{"formula": "trigonal ordered Sn₀.₂₅Si₀.₇₅", "sg": "P3m1, trigonal", "xc": "LDA", "lattice constant a [Å]": 3.994, "lattice constant c [Å]": 6.628, "density [g/cm³]": 3.680, "mean distance to the nearest neighbour [Å]": 2.405, "shortest distance from Si to its first shell of neighbours [Å]": 2.349, "longest distance from Si to its first shell of neighbours [Å]": 2.579}
{"formula": "AgPb3", "sg": "P63/mmc", "xc": "PBE", "density of states within about 0.2 eV of the Fermi level [states/eV per atom]": 0.440}
{"formula": "orthorhombic barium lead titanium oxide BaPbTi₂O₆", "sg": "Pmm2, orthorhombic", "case": "+2% uniaxial strain along [001]", "xc": "PBEsol", "longest distance from Pb to its first shell of neighbours [Å]": 2.802, "mean transverse strain [%]": -0.398}
{"formula": "monoclinic molybdenum vanadium oxide MoV₃O₈", "sg": "Cm, monoclinic", "xc": "SevenNet-0 (machine-learned potential)", "bulk modulus [GPa]": 122}
{"formula": "CdHgZnTe3", "sg": "Imm2", "xc": "r2SCAN", "calculated band gap [eV]": 0.64}
{"formula": "FeCu2PtNi4", "sg": "P4mm", "xc": "r2SCAN", "density of states within about 0.2 eV of the Fermi level [states/eV per atom]": 0.835, "spin polarisation near the Fermi level [%]": -53.76, "largest spin moment on one atom [μB]": 3.175}
{"formula": "rhombohedral hafnium molybdenum carbide Hf₂Mo₃C₅", "sg": "R3̄m, rhombohedral", "case": "+1% biaxial strain in the (0001) plane", "xc": "PBEsol", "volume [Å³ per atom]": 11.0}
{"formula": "ScSbSeTe₂", "case": "sheet, +1.2% biaxial strain in its plane", "xc": "PBEsol", "remark": "doubtful", "electron affinity [eV]": 5.05}
{"formula": "double perovskite LiLa₂RuO₆", "case": "+1.5% biaxial strain in the (100) plane", "xc": "PET-OMat-S (machine-learned potential)", "remark": "not the ground state", "volume [Å³ per atom]": 12.9, "expt.": "unstrained LiLa2RuO6 (P21/c): volume 12.20 Å³/atom (diffraction)"}
{"formula": "orthorhombic lead mercury sulfide PbHgS₂", "sg": "Amm2, orthorhombic", "xc": "revPBE", "density of states within about 0.2 eV of the Fermi level [states/eV per atom]": 0.317, "mean Fermi velocity [10⁵ m/s]": 3.757}
{"formula": "tetragonal ruthenium niobium oxide RuNbO₄", "sg": "I4̄m2, tetragonal", "xc": "PBE", "remark": "doubtful", "net moment [μB per atom]": 0.06}
{"formula": "SrCoZn2Al2", "sg": "Pmma", "xc": "PBE", "net moment [μB per atom]": 0.00}